## ScNb3C4 (Cmmm), (201) surface plane
DFT (r2SCAN) results
surface energy: 1.53 J/m²

## Sr3N2 (Ia-3)
r2SCAN+rVV10 results
shear modulus: 24 GPa
Young's modulus: 62 GPa

## MgIn2N2 (R-3m)
hybrid DFT (HSE06) results
computed band gap: 1.00 eV

## Ag2Cl3 (R-3c)
r2SCAN+rVV10 results
magnetic moment: 0.19 μB per atom

## AgZnGaS3 (I-42d)
hybrid DFT (HSE06) results
volume: 21.1 Å³ per atom

## LiSrBi (Pnma)
G₀W₀@r2SCAN results
complexity factor of the holes by G0W0: 1.0
hole mass by G0W0, in the lightest direction: 0.12 mₑ
hole mass by G0W0, in the heaviest direction: 0.44 mₑ
assured complexity factor of the holes by G0W0: 1.0
assured density-of-states mass of the holes by G0W0: 0.21 mₑ

## LaCu2Ge2 (I4/mmm)
DFT (r2SCAN) results
phonon-limited resistivity at 300 K along the best direction in r2SCAN, with any correction for spin-orbit coupling: 12.82 μΩ cm

## KSnSb (P63mc)
hybrid DFT (HSE06) results
computed band gap: 0.78 eV
experiment: optical gap = 0.54 eV (from a Tauc plot for an indirect gap, at an unstated temperature, by diffuse reflectance)